Compound; Space group; System; Functional; Computed band-gap energy [eV]; expt.
ZnSb2Se; R3m, rhombohedral; -; B3LYP; 0.95; -
BiSCl (bismuth sulfochloride); P2_1/m, monoclinic; -; DD-RSH-CAM; 2.68; BiSCl (Pnma): band gap 1.9 eV (powder)
emplectite CuBiS2; -; -0.8% [001] uniaxial strain; hybrid DFT (HSE06); 1.30; unstrained CuBiS2 (Pnma): band gap 1.65 eV (approximate value)
Y3Co2Ga; P4/mmm, tetragonal; biaxially strained by -1.5% in the (001) plane; hybrid DFT (HSE06); 0.00; -
BaSiN2; Cmce, orthorhombic; -; DFT-PBEsol; 2.95; band gap 4.1 eV (powder, diffuse reflectance)
RbK3Na2P2; P3m1, trigonal; -; r2SCAN-L; 0.57; -
PtCoO2; R-3m, rhombohedral; +4.5% shear deformation between [1-100] and [11-20]; hybrid DFT (HSE06); 0.00; unstrained PtCoO2 (delafossite 3R, R-3m): band gap 0 eV (metallic, no gap)
LiAu (lithium auride); P4/nmm, tetragonal; SL with (m, n) = (2, 2); DFT-PBEsol; 0.00; -